First-principles data

With r2SCAN+D4, we obtain for SbTeI in C2/m a formation enthalpy of -0.26 eV per atom. In the lab, SbTeI (C2/m) shows a formation enthalpy of -55.9 kJ/mol, or -0.193 eV per atom (at 298 K, by electromotive force measurements).
With r2SCAN+rVV10, we obtain for cubic NaTaO3 in Pm-3m a formation enthalpy of -2.91 eV per atom. Measurements on NaTaO3 (orthorhombic perovskite, Pnma) find a formation enthalpy of -1378 kJ/mol (powder, 298 K, oxide melt solution calorimetry with thermochemical cycle).
Calculations on K5AgBi2 in R-3m with r2SCAN+rVV10 yield a formation enthalpy of -0.45 eV per atom.
With r²SCAN, we obtain for ScMg3 in Fm-3m a formation enthalpy of -0.03 eV per atom.
Calculations on Na2(NO2)(NO3) in P1 with PBEsol yield a formation enthalpy of -0.98 eV per atom.
Calculations on CsAlH4 in F-43m with r²SCAN yield a formation enthalpy of -0.27 eV per atom. Measurements on CsAlH4 (phase not stated) find a formation enthalpy of -165 kJ/mol (298 K).
With r2SCAN+D3, we obtain for Si3H in P-3m1 a formation enthalpy of 0.04 eV per atom.
Calculations on Sc3Ti2Si3 in P63/mcm with r²SCAN yield a formation enthalpy of -0.79 eV per atom.
Calculations on Li2SnBi in Fm-3m with r2SCAN+rVV10 yield a formation enthalpy of -0.34 eV per atom.
With r²SCAN, we obtain for Li2PdAs2 in I41/amd a formation enthalpy of -0.57 eV per atom.
With r²SCAN, we obtain for La2Al in I4/mcm a formation enthalpy of -0.26 eV per atom.
Calculations on CaHgCl4 in Pc with r2SCAN+rVV10 yield a formation enthalpy of -1.79 eV per atom.
Calculations on Sr2AlVO6 in Fm-3m with r²SCAN yield a formation enthalpy of -3.12 eV per atom.
With vdW-DF-cx, we obtain for MoRuGe in F-43m a formation enthalpy of -0.07 eV per atom.
Calculations on K3H in P-3m1 with r2SCAN+rVV10 yield a formation enthalpy of -0.10 eV per atom.
With r²SCAN, we obtain for Sn3F8 in C2/m a formation enthalpy of -2.55 eV per atom.
Calculations on Rb2TeI2Cl4 in P-1 with r2SCAN+rVV10 yield a formation enthalpy of -1.30 eV per atom.
With r²SCAN, we obtain for Li2PdAl in F-43m a formation enthalpy of -0.52 eV per atom.
Calculations on MgPdPt in Imm2 with r²SCAN yield a formation enthalpy of -0.55 eV per atom.
Calculations on Hf3SiO8 in Cm with r²SCAN yield a formation enthalpy of -3.57 eV per atom.
Calculations on Ba2Pd in Pa-3 with r²SCAN yield a formation enthalpy of -0.41 eV per atom.
Calculations on Nb3P2Se5 in I4mm with r²SCAN yield a formation enthalpy of -0.79 eV per atom.
With rev-vdW-DF2, we obtain for BeHfSe3 in Cmc21 a formation enthalpy of -1.02 eV per atom.
Calculations on SrY3Pt2As4 in R3m with PBEsol yield a formation enthalpy of -1.28 eV per atom.